First-principles data

Calculations on Heusler ScCu2In (biaxial ε∥ = -1%, (001) plane) with r²SCAN (remark: without LO-TO splitting) yield a highest zone-center phonon frequency of 241 cm⁻¹.

Experimentally, unstrained HgSe (F-43m) has a highest zone-centre phonon of 132 cm⁻¹ (far-infrared reflectivity). Calculations on HgSe [P3221] (under uniaxial strain of -2.25% in the [1-100] direction) with PBEsol (remark: without LO-TO splitting) yield a highest zone-center phonon frequency of 211 cm⁻¹.

With rVV10, we obtain for ZnSnS3 [R-3] (remark: without LO-TO splitting) a highest zone-center phonon frequency of 332 cm⁻¹.

With GAM, we obtain for HfPdAgAl [F-43m] (remark: without LO-TO splitting) a highest zone-center phonon frequency of 244 cm⁻¹.

With PBEsol, we obtain for Au4Al3 [I4/mmm] ([110], [001] shear strain component = +5.4%) (remark: without LO-TO splitting) a highest zone-center phonon frequency of 350 cm⁻¹.

Calculations on Pt3Ni2Ag [P4/mmm] with r²SCAN (remark: doubtful; without LO-TO splitting) yield a highest zone-center phonon frequency of 242 cm⁻¹.

Calculations on CaHfGeO5 [C2/c] (biaxial ε∥ = +1%, (001) plane) with r²SCAN (remark: without LO-TO splitting) yield a highest zone-center phonon frequency of 864 cm⁻¹.

With r²SCAN, we obtain for InAl5N4As2 [R3] (biaxial ε∥ = +2.4%, (0001) plane) (remark: without LO-TO splitting) a highest zone-center phonon frequency of 758 cm⁻¹.